Computed values

Crystal, Symmetry, System, Functional, Result, measured
CoMn₂Ni, P4/mmm, on the lattice of CoPt2Ni, MS0, net spin moment 2.59 Bohr magnetons per atom, -
hcp Ag, P6₃/mmc, -1% biaxial strain in the (11-20) plane, DFT (PBEsol), electronic DOS in a window of about ±0.2 eV centered on the Fermi energy 0.279 states/eV per atom; mean Fermi speed 13.38 10⁵ m/s; ΔE vs. the undeformed cell 1.295 meV/atom; direction-averaged in-plane stress σip (positive for tension) -1.400 GPa, -
LiIn2SbTe2, I-4m2, -0.75% biaxial strain in the (110) plane, PET-OMAD-S (machine-learned potential), ΔE vs. the undeformed cell 0.456 meV/atom; direction-averaged in-plane stress σip (positive for tension) -0.296 GPa, -
Mg4ZnS5, R3m, -, DFT (r2SCAN), cell volume per atom 22.0 Å3/atom, -
Al₆P₅As, Pmm2, -, DFT (PBEsol), heat of formation -0.55 eV per atom, -
Te, Fmmm, -, r2SCAN+D3(BJ), cell volume per atom 31.1 Å3/atom, Te (P3121): volume 33.94 Å³/atom (diffraction)
Na2TaBiO6, R3, -0.8% biaxial strain in the (0001) plane, DFT (PBEsol), εs 42.5, -
InZn₂Sn, Fm3̄m, -, LAK, calculated band gap 0.00 eV, -